DFT results

PtNiSi2 (space group No. 31) (biaxial ε∥ = +1.6%, (100) plane) was studied in PBE, where its cell volume per atom equals 14.0 Å^3/atom. Within PBE, NaPb2Se6I (space group Fm-3m) is found to have a near-Fermi-level density of states (DOS, window half-width ≈ 0.2 eV) of 0.742 states/eV per atom. Within PBE+D3(BJ), WSSe (space group No. 160) is found to have a ρ of 8.832 g/cm3, an avg. NN distance rNN of 2.452 Å, an a of 3.218 Å, a length of lattice vector c of 18.55 Å and an avg. NN distance at the W site (6 neighbors) of 2.472 Å. Within MACE-MPA-0 (machine-learned potential), Ga2PAs (space group No. 31) (biaxial ε∥ = -1%, (001) plane) is found to have a lowest ω_opt(Γ) (< 0 if imaginary) of 74.64 cm⁻¹. GaP was studied in LDA, where its computed lowest direct band-gap energy E_dir equals 1.894 eV. In the lab, GaP (F-43m) shows a smallest direct gap of 2.89 eV (zincblende, 0 K). calcite-type VBO3 was studied in PBEsol (remark: doubtful), where its largest local magnetic moment (spin contribution) equals 1.850 Bohr magnetons. Zn2InGaAl2O8 (space group No. 6) was studied in LDA (remark: doubtful: it includes the strain energy of another functional's geometry), where its formation energy equals -2.38 eV per atom. Within r2SCAN, Pt3PdGeSi3 (space group No. 6) (remark: doubtful: it includes the strain energy of another functional's geometry) is found to have a formation energy of -0.59 eV per atom. Within revPBE+D3(BJ), 4H-ZnS (space group P63mc) (-1.5% biaxial strain in the (0001) plane) (remark: doubtful) is found to have a mean in-plane normal stress in the tension-positive convention of -2.538 GPa. A 2D slab of CrSe2 (in the unit cell of VSe2) was studied in PBE, where its near-Fermi-level density of states (DOS, window half-width ≈ 0.2 eV) equals 0.867 states/eV per atom, its spin polarisation of the electronic states near the Fermi level equals 86.07 % and its largest local magnetic moment (spin contribution) equals 2.499 Bohr magnetons. Within PBEsol, Zr2TiN3 (space group Immm) is found to have a cell volume per atom of 11.1 Å^3/atom. Within SCAN, YTe (space group P63/mmc) is found to have a near-Fermi-level density of states (DOS, window half-width ≈ 0.2 eV) of 0.668 states/eV per atom and a mean magnitude of the group velocity on the Fermi surface of 3.907 10⁵ m/s. LiF (space group Fm-3m) (at 20 GPa) was studied in GLLB-SC (remark: doubtful), where its direction-averaged hole mass mh (harmonic mean) equals 2.549 m_e. Within PBEsol, Nb3WO8 (space group No. 12) is found to have a compression modulus of 267 GPa. KN3 (space group No. 123) (in the unit cell of RbN3) was studied in PBEsol (remark: without LO-TO splitting), where its highest optical phonon frequency at Γ equals 2186 cm⁻¹. Experiment gives unstrained KN3 (I4/mcm) a highest zone-centre phonon of 2002 cm⁻¹ (infrared). nitratine (NaNO3) (biaxial ε∥ = -3%, (0001) plane) was studied in r2SCAN, where its cell volume per atom equals 11.8 Å^3/atom. In experiments on unstrained NaNO3 (R-3c), the volume is 12.28 Å³/atom (diffraction).